When In$_3$Ga$_2$Al$_2$As$_7$ (space group I-4m2) is calculated with vdW-DF-cx, the calculated largest gap near E$_F$ is 0.443 eV and the calculated energy of the lowest unoccupied state relative to the highest occupied state is 0.443 eV. We ran r²SCAN on a neutral interstitial Li atom (Li$_{\mathrm{i}}$) in KTO (space group R-3) (simulation box of 40 atoms) and found that its calculated largest gap near E$_F$ is 4.335 eV and its calculated energy of the lowest unoccupied state relative to the highest occupied state is 0.000 eV. When undoped KTaO3 (Pm-3m) is measured, the band gap is 3.5 eV (powder, diffuse reflectance). When Sb at the Hg position (Sb$_{\mathrm{Hg}}$) (site 1 of 3) in MgCd$_3$Hg$_3$S$_7$ (space group P1) (1 out of 6) is calculated with HSE06, the calculated largest gap near E$_F$ is 1.204 eV and the calculated energy of the lowest unoccupied state relative to the highest occupied state is 0.000 eV. When H at the O position (H$_{\mathrm{O}}$) (site 2 of 5) in X1-lutetium oxyorthosilicate (1 out of 20) is calculated with HSE06, the calculated largest gap near E$_F$ is 4.262 eV, the calculated energy of the lowest unoccupied state relative to the highest occupied state is 1.596 eV, the total spin moment m$_s$ of the cell is 1 μ_B and the largest on-site spin moment is 0.085 μ_B. Measurements on undoped Lu2SiO5 (C2/c) find an optical gap of 6.6 eV (8 K).